r2SCAN0 run on ordered RuGe0.25Si0.75 (space group R3), +3.6% biaxial (11-20) strain at constant perpendicular cell length (remark: doubtful: the step to a band edge, which was taken from another method's bands, may not hold here) finished: calculated electronic band gap = 1.34 eV
PBE run on MgSnN2 (space group P3m1), +1.6% biaxial (11-20) strain at constant perpendicular cell length finished: mean nearest-neighbour distance = 2.080 Å, shortest N nearest-neighbour distance = 2.022 Å, longest N–X distance (X = first-shell neighbor) = 2.207 Å
PBEsol run on ordered W0.5Mo0.5Se2, 2D sheet, uniaxially strained in-plane by +3.6%, normal to a shortest lattice vector, remaining dimensions unchanged finished: ionization potential (IP) = 5.33 eV
LDA run on MgBi (space group P-6m2), +2% biaxial strain in the (0001) plane finished: volume per atom = 26.6 Å^3/atom
HSE06@PBE run on AgNbO3 (space group R-3), cell parameters taken from NaNbO3 finished: calculated electronic band gap = 4.19 eV [expt.: unstrained AgNbO3 (Pbcm): band gap = 2.8 eV (polycrystal, UV-vis absorption)]
PBE0 run on ordered SnZr0.5Hf0.5O3 (space group R3m) finished: calculated minimum direct band gap = 4.376 eV
rev-vdW-DF2 run on ordered Sn0.5Ge0.5FI (space group R-3m) finished: density ρ = 5.328 g/cm3, mean nearest-neighbour distance = 2.772 Å, a-axis length = 3.982 Å, c-axis lattice parameter = 32.89 Å, average of the 6 shortest interatomic distances from the Sn site = 3.136 Å
PBE+D3(BJ) run on In3AlGa2P3As3 (space group P31m) finished: calculated electronic band gap = 0.00 eV
r2SCAN run on AgCuCr2O4 (space group C2/m) (remark: doubtful) finished: hole conductivity effective mass (directional harmonic mean) = 2.798 m_0
PBE run on Be5Zn (space group P6/mmm) finished: density ρ = 3.261 g/cm3, mean nearest-neighbour distance = 2.198 Å, a-axis length = 4.254 Å, c-axis lattice parameter = 3.587 Å, average of the 18 shortest interatomic distances from the Zn site = 2.674 Å
SCAN run on HfVN2 (space group P4/mmm), ferromagnetic order finished: magnetic moment per atom = 0.53 μ_B/atom
optB88-vdW run on Pb2HfNbO6 (space group P4/mmm) finished: mean density of states in a window of roughly ±0.2 eV centred on EF = 0.390 states/eV per atom